Simulation summary

titanium trisulphide (P2₁/m) by DD-PBE0 → calculated width of the largest electronic gap close to EF 0.827 eV, calculated occupied-unoccupied gap 0.827 eV; vs expt.: band gap 1.07 eV (optical absorption)